DFT results

Calculations on BeSiP2 (space group I-42d) with the study of doping limits (r2SCAN+rVV10, against HSE06's band edges) yield a n-type doping limit below the conduction-band bottom of -0.37 eV and a p-type doping limit above the valence-band top of -0.01 eV.
With G0W0@r2SCAN (with r2SCAN's spin-orbit coupling added), we obtain for tetragonal PbTeO3 a computed least direct gap by G0W0 with spin-orbit coupling of 4.28 eV and a computed excess of the least direct gap over the band gap by G0W0 with spin-orbit coupling of 0.24 eV.
Calculations on trigonal Ba4Nb2O9 (space group P321, no. 150) with HSE06 yield a computed band gap of 5.21 eV.
Calculations on Ba3AlSb3 (space group Cmce) with HSE06 yield a computed least direct gap of 0.98 eV.
Calculations on orthorhombic Sr3Pd3In (space group Cmcm, no. 63) with r2SCAN yield an energy of formation of -0.65 eV/atom.
With r2SCAN, we obtain for monoclinic Ta2Nb3C4 (space group C2/m, no. 12) a net moment of 0.00 μB/atom.
With r2SCAN, we obtain for cubic Mn3Al (space group Fm-3m, no. 225) a volume of 14.7 Å³/atom.
With r2SCAN, we obtain for NbGe (space group Fm-3m) an energy of formation of -0.15 eV/atom.
With r2SCAN+rVV10, we obtain for chalcopyrite CuBSe2 a surface energy of the lowest termination of (001) of 0.569 J/m².
Calculations on NbPd6Ag (space group Cmmm) with r2SCAN yield a density of 11.33 g/cm³, an energy above competing phases of 70 meV/atom, a cohesive energy of 4.47 eV/atom and a states at Fermi level of 0.55 per eV per atom.
With r2SCAN+rVV10, we obtain for the (110) triclinic PtICl surface (space group P-1, no. 2) a surface energy of 0.16 J/m2.
Calculations on the (331) cubic Cu7Be surface (space group Fm-3m, no. 225) with r2SCAN yield a surface energy of 1.82 J/m2.
With r2SCAN, we obtain for the (10-11) surface of AlB2-type LuB2 (space group P6/mmm) a surface energy of 2.19 J/m2.
With r2SCAN, we obtain for orthorhombic ordered CsSe0.5S0.5 (space group Imm2, no. 44) an energy of formation of -1.12 eV/atom.
With r2SCAN, we obtain for the (101) orthorhombic TmPd2Si surface (space group Pnma, no. 62) a surface energy of 1.51 J/m2.
With HSE06, we obtain for trigonal CaZn2As2 (space group P-3m1, no. 164) a complexity factor of the holes in HSE06 of 0.9, a hole mass in HSE06, in the lightest direction of 0.30 mₑ, a hole mass in HSE06, in the heaviest direction of 0.50 mₑ, a least vertical distance from the holes' band to the next, near its edge, in HSE06 of 0.05 eV, an assured complexity factor of the holes in HSE06 of 0.9 and an assured density-of-states mass of the holes in HSE06 of 0.33 mₑ.
With HSE06, we obtain for cubic BaSrMgWO6 (space group F-43m, no. 216) a computed least direct gap of 4.40 eV.
With PBEsol, we obtain for cubic Y15CrAu16 (space group Fm-3m, no. 225) a shear modulus of 32 GPa and a Young's modulus of 86 GPa.
Calculations on TlAg7Cd4Ge4S16 (space group P1) with r2SCANh yield an energy of formation of -0.47 eV/atom.
Calculations on a magnesium interstitial in monoclinic Sr2Hf3O8 (space group C2/m, no. 12) with the study of a defect (r2SCAN, against HSE06's band edges, with one trapped carrier's self-interaction removed) yield a defect's formation energy in mid-gap, under the growth that favours it of -1.66 eV and an interstitial's formation energy in mid-gap, from its element of -1.94 eV.
With r2SCAN, we obtain for the (010) orthorhombic SbO2 surface (space group Pnna, no. 52) (remark: may be polar) a surface energy of 1.28 J/m2.
Calculations on Ti7TaN8 (space group Fm-3m) with r2SCAN yield a surface energy of the lowest termination of the easiest face at the N-rich limit of 1.46 J/m² and a work function of the lowest termination of the easiest face at the N-rich limit of 2.74 eV.
Calculations on tetragonal Tl4PbTe3 (space group I4cm, no. 108) (no spin) with r2SCAN+rVV10 yield a volume of 32.4 Å³/atom. In the lab, Tl4PbTe3 (I4/mcm) shows a volume of 31.96 Å³/atom (diffraction).
With r2SCAN, we obtain for Ba2PtCu (space group Amm2) a bulk modulus of 30 GPa.
With r2SCAN+rVV10, we obtain for Pt2HgBi (space group P-6m2) a density of 15.65 g/cm³, an energy above competing phases of 13 meV/atom, a cohesive energy of 4.05 eV/atom and a states at Fermi level of 0.40 per eV per atom.
With r2SCAN, we obtain for the (001) surface of Ti2GaSi3 (space group Amm2) a surface energy of 1.87 J/m2.
With r2SCAN, we obtain for stannite Cu2HgSiTe4 (space group I-42m) a net moment of 0.00 μB/atom.
With G0W0 with spin-orbit coupling, we obtain for monoclinic Mg2NbN3 (space group P21/c, no. 14) a computed band gap of 2.43 eV.
With HSE06, we obtain for GaAlN2 (space group P3m1) a computed band gap of 4.21 eV.
Calculations on tetragonal LaOCl with HSE06 yield an energy of formation of -3.33 eV/atom. When it is measured, the formation enthalpy is -243.9 kcal/mol (298 K).
Calculations on the (010) monoclinic Cd2ZnSe3 surface (space group Cc, no. 9) with r2SCAN+rVV10 yield a surface energy of 0.50 J/m2.
Calculations on the (10-10) surface of Zr5Sn3N (space group P63/mcm) with r2SCAN (remark: on (10−10), next to Zr) yield an energy of H2's fragments side by side in r2SCAN of -1.23 eV.